formula & space group & system & functional & remark & result & experimental value \\
\hline
indium zirconium fluoride In$_2$ZrF$_6$ & C2/m, #12 & - & LDA & doubtful: it includes the strain energy of another functional's geometry & E$_f$ -2.94 eV per atom & - \\
Pd$_3$Pt$_3$GeSi$_2$ & P3, #143 & neutral missing platinum atom, 27-atom supercell, referenced to the pure elements & PBEsol & - & formation enthalpy 1.44 eV & - \\
indium gallium aluminum antimonide In$_2$Ga$_2$Al$_3$Sb$_7$ & P1, #1 & neutral antimony on the aluminum site (site 2 of 3), calculated in a cell of 28 atoms & r2SCAN & - & average outward displacement of the defect's nearest neighbors 0.262 Å; maximum atomic displacement in the host lattice 0.369 Å & - \\
La2Pt4AlSi3 & C222 & In substituting for Si (4-fold site), 1 in 9 & r2SCAN & - & cell parameter a 6.086 Å; b lattice parameter 6.123 Å; c-axis lattice parameter 10.14 Å; average of the 4 shortest interatomic distances from the doping site 2.707 Å; change in cell volume per atom 1.915 % & - \\
BaSe2S & P-421m & (100) surface, 3.5 Å film & r2SCAN & - & calculated E$_g$ 1.09 eV & - \\
Pd$_6$Ga$_8$Al intermetallic & R$\bar{3}$, #148 & neutral missing palladium atom, calculated in a cell of 30 atoms & r2SCAN & - & DOS within ~0.4 eV of E$_F$ 0.259 states/eV per atom & - \\
Ga4TeSe3 & Pmn21 & - & DD-r²SCANH & - & calculated widest band gap in the vicinity of the Fermi level 1.857 eV; calculated HOMO-LUMO gap 1.857 eV & - \\
zinc gallium tin antimonide ZnGaSnSb$_3$ & Imm2, #44 & - & rev-vdW-DF2 & doubtful: it includes the strain energy of another functional's geometry & E$_f$ -0.03 eV per atom & - \\
Co$_3$Ni$_3$Cu intermetallic & P6$_3$/m, #176 & - & PBEsol & - & DOS within ~0.4 eV of E$_F$ 1.146 states/eV per atom; spin polarization near the Fermi level -68.19 %; maximum local spin moment 1.691 μB & - \\
La6RhCo2 & P-31m & Zr substituting for La, 1 in 18 & r²SCAN+rVV10+SOC & doubtful: it includes the strain energy of another functional's geometry & energy of substitution 0.63 eV & - \\
2H β-CuCNS & - & - & r²SCAN+D4 & - & calculated widest band gap in the vicinity of the Fermi level 2.112 eV; calculated HOMO-LUMO gap 2.112 eV & band gap = 3.6 eV \\
InGaZnO4 & R3m & Ta substituting for Ga, 1 in 4 & r2SCAN & - & cell parameter a 3.384 Å; c-axis lattice parameter 26.00 Å; average of the 5 shortest interatomic distances from the doping site 1.933 Å; change in cell volume per atom 5.435 % & - \\